DFT results

Task: estimate the r2SCAN meta-GGA result for tetragonal Ti5Fe [No. 123] (remark: without LO-TO splitting).
Answer: highest phonon wavenumber at q = 0 (without LO–TO splitting) 320 cm⁻¹

Q: What does r2SCAN meta-GGA give for tetragonal ZnHfN2 [No. 122] (+1.6% biaxial strain in the (001) plane) (remark: without LO-TO splitting)?
A: The highest phonon wavenumber at q = 0 (without LO–TO splitting) is 744 cm⁻¹.

Q: What does SevenNet-0 (machine-learned potential) give for tetragonal HfZr2Ni [No. 123] (remark: without LO-TO splitting)?
A: The highest phonon wavenumber at q = 0 (without LO–TO splitting) is 143 cm⁻¹.

Q: What does HSE03+SOC give for NaSrCaInBr6 [R3] (remark: without LO-TO splitting)?
A: The highest phonon wavenumber at q = 0 (without LO–TO splitting) is 181 cm⁻¹.

Task: estimate the GGA-PBEsol result for tetragonal aluminum niobate [No. 119] (remark: without LO-TO splitting).
Answer: highest phonon wavenumber at q = 0 (without LO–TO splitting) 700 cm⁻¹

Task: estimate the PET-MAD-S 1.6 (machine-learned potential) result for cubic IrPd7 [No. 225] (remark: without LO-TO splitting).
Answer: highest phonon wavenumber at q = 0 (without LO–TO splitting) 242 cm⁻¹

Task: estimate the r2SCAN meta-GGA result for Cu3Au-type Ni3Sn (remark: without LO-TO splitting).
Answer: highest phonon wavenumber at q = 0 (without LO–TO splitting) 261 cm⁻¹

Task: estimate the HSE06 hybrid DFT result for orthorhombic YGa [No. 63] (remark: without LO-TO splitting).
Answer: highest phonon wavenumber at q = 0 (without LO–TO splitting) 207 cm⁻¹

Task: estimate the r2SCAN meta-GGA result for FeCu2Ga4 [I4/mmm] (remark: without LO-TO splitting).
Answer: highest phonon wavenumber at q = 0 (without LO–TO splitting) 292 cm⁻¹

Q: What does GGA-PBEsol give for scheelite lutetium niobate (remark: without LO-TO splitting)?
A: The highest phonon wavenumber at q = 0 (without LO–TO splitting) is 783 cm⁻¹.

Q: What does HSE06 hybrid DFT give for tetragonal Ru2Pt3Ag [No. 123] (remark: without LO-TO splitting)?
A: The highest phonon wavenumber at q = 0 (without LO–TO splitting) is 227 cm⁻¹.

Q: What does HSE06 hybrid DFT give for BaPb2MgO [P4/mmm] (remark: without LO-TO splitting)?
A: The highest phonon wavenumber at q = 0 (without LO–TO splitting) is 330 cm⁻¹.

Task: estimate the GGA-PBEsol result for D022 VNi3 [No. 139] (+2.25% shear strain between [100] and [001]) (remark: without LO-TO splitting).
Answer: highest phonon wavenumber at q = 0 (without LO–TO splitting) 280 cm⁻¹

Q: What does r2SCAN meta-GGA give for monoclinic calcium metavanadate [No. 12] (-3% biaxial strain in the (001) plane) (remark: without LO-TO splitting)?
A: The highest phonon wavenumber at q = 0 (without LO–TO splitting) is 1005 cm⁻¹.
In the lab, unstrained CaV2O6 (C2/m) shows a highest zone-centre phonon of 958 cm⁻¹ (powder, Raman spectroscopy).

Task: estimate the GGA-PBEsol result for triclinic Rb2ScInI4Br2 [No. 2] (remark: without LO-TO splitting).
Answer: highest phonon wavenumber at q = 0 (without LO–TO splitting) 238 cm⁻¹

Q: What does GGA-PBEsol give for monoclinic copper germanium sulfide (+1.5% biaxial strain in the (001) plane, other dimensions held) (remark: without LO-TO splitting)?
A: The highest phonon wavenumber at q = 0 (without LO–TO splitting) is 370 cm⁻¹.

Task: estimate the GFN1-xTB (tight binding) result for trigonal Sn7Ge4Si [No. 156] (remark: without LO-TO splitting).
Answer: highest phonon wavenumber at q = 0 (without LO–TO splitting) 266 cm⁻¹

Q: What does PET-OMat-S (machine-learned potential) give for cubic Nb2MnRu [No. 225] (remark: without LO-TO splitting)?
A: The highest phonon wavenumber at q = 0 (without LO–TO splitting) is 201 cm⁻¹.

Q: What does MACE-MPA-0 (machine-learned potential) give for rhombohedral Au2AgGa [No. 166] (remark: without LO-TO splitting)?
A: The highest phonon wavenumber at q = 0 (without LO–TO splitting) is 162 cm⁻¹.

Q: What does rVV10 give for rhombohedral ScAlSb2S6 [No. 160] (remark: without LO-TO splitting)?
A: The highest phonon wavenumber at q = 0 (without LO–TO splitting) is 356 cm⁻¹.

Task: estimate the PET-OMat-S (machine-learned potential) result for trigonal dizirconium carbide [No. 162] (remark: without LO-TO splitting).
Answer: highest phonon wavenumber at q = 0 (without LO–TO splitting) 560 cm⁻¹

Q: What does optB88-vdW give for L12 Pt3Ag [No. 221] (remark: without LO-TO splitting)?
A: The highest phonon wavenumber at q = 0 (without LO–TO splitting) is 194 cm⁻¹.

Task: estimate the rVV10 result for trigonal Pb5SnS5Te [No. 156] (remark: without LO-TO splitting).
Answer: highest phonon wavenumber at q = 0 (without LO–TO splitting) 231 cm⁻¹

Task: estimate the HISS result for cubic Ti3Zn [No. 223] (remark: without LO-TO splitting).
Answer: highest phonon wavenumber at q = 0 (without LO–TO splitting) 368 cm⁻¹